DFT results

crystal  symmetry  system  measured  method  result
In3O4  C2/m  -  -  r2SCAN  E_form -1.6 eV per atom
Cu2MoO4(01-12) surface  R-3  -  -  r2SCAN+U+rVV10  ionization potential 5.8 eV
MgCoSb6  C2/m  -  -  r2SCAN+rVV10  magnetic moment 0.0 μB per atom
Fe2CoSn  Cmcm  -  -  r2SCAN  average volume per atom 14 A^3/atom
CsAu  I4_1md  -  CsAu (Pm-3m): volume 38.60 Å³/atom (293 K, diffraction)  r2SCAN  average volume per atom 46 A^3/atom
Ba2La3Ti2Nb2O15  P-3c1  -  -  r2SCAN+DMFT at 600 K  relative DMFT spectral weight of the magnetic ions at the poorer gap edge (taken as 0 for no gap or a gap set by a wide band) 0.00 %
CrV3O7  P-1  -  -  r2SCAN+U  calculated smallest valence-to-conduction band separation at the same k-point 0.55 eV
Y4Rh7Ge6  Im-3m  -  -  revTPSS  magnetic moment 0.0 μB per atom
Au5Ge3F  P4/nmm  -  -  r2SCAN  E_form -0.2 eV per atom
Si3S7  P1  -  -  r2SCAN+rVV10  average volume per atom 25 A^3/atom
Sc2NiCu(001) surface  Amm2  spin-unpolarized  -  r2SCAN  surface energy per unit area 1.2 J/m^2
RbGdCdSe3  Cmcm  -  -  r2SCAN+rVV10  E_form -1.6 eV per atom
Sr2CoPdO4  P4/mmm  -  -  r2SCAN+U  E_form -1.8 eV per atom
HgMn2Te2  I4/mmm  -  -  r2SCAN+rVV10  K0 17 GPa
antifluorite Ca2Si  -  -  -  AFQMC on cohesion (against r2SCAN)  AFQMC correction to the cohesive energy -0.19 eV per atom
InSnTe  R-3m  start: HSE06  -  G0W0@HSE06 with spin-orbit coupling  G0W0 class margin 0.15 eV; signed inversion gap at the G0W0 level (negative when bands are inverted) 0.15 eV; lasting inversion energy from one-shot GW 0.15 eV
Ag2TaXeF11  C2/c  -  -  HSE06+D3  E_form -1.9 eV per atom
CaCdVO3Te  P2_1  -  -  r2SCAN+rVV10  E_form -2.3 eV per atom
GeV2O5  Fddd  -  -  r2SCAN+U  crystallographic density Dx 4.42 g/cm^3; formation energy with respect to competing phases 18 meV atom⁻¹
Ba2SrAl2N4  Pnma  -  -  r2SCAN  crystallographic density Dx 5.11 g/cm^3; formation energy with respect to competing phases 8 meV atom⁻¹; cohesive energy 4.72 eV per atom
SrTa3Au  I4mm  -  -  r2SCAN  E_form 0.3 eV per atom
Si2Se3  P1  -  -  r2SCAN+rVV10  average volume per atom 28 A^3/atom
Sr2LaCoO5  Pmma  -  -  r2SCAN+U  E_form -2.8 eV per atom
Li4Be3O5(100) surface  C2  -  -  r2SCAN  surface energy per unit area 0.8 J/m^2